Computed values

Measurements on CaCoSi2O6 (C2/c) find a volume of 11.09 Å³/atom (diffraction). We ran PBE on clinopyroxene CaCoSi2O6 (spin polarization neglected) and found that its volume is 11.1 Å³/atom.

We ran r2SCAN on MoNbN2 (P3m1) (pressurized to 10 GPa) and found that its volume is 11.6 Å³/atom.

When unstrained TaNO (C2/m) is measured, the volume is 13.51 Å³/atom (diffraction). We ran MACE-MPA-0 (machine-learned potential) on gamma-TaNO (under uniaxial strain of -0.8% in the [100] direction) and found that its volume is 13.8 Å³/atom.

When Sb2AsPF (C2/m) (+2% biaxial strain in the (001) plane) is calculated with LDA, the volume is 21.6 Å³/atom.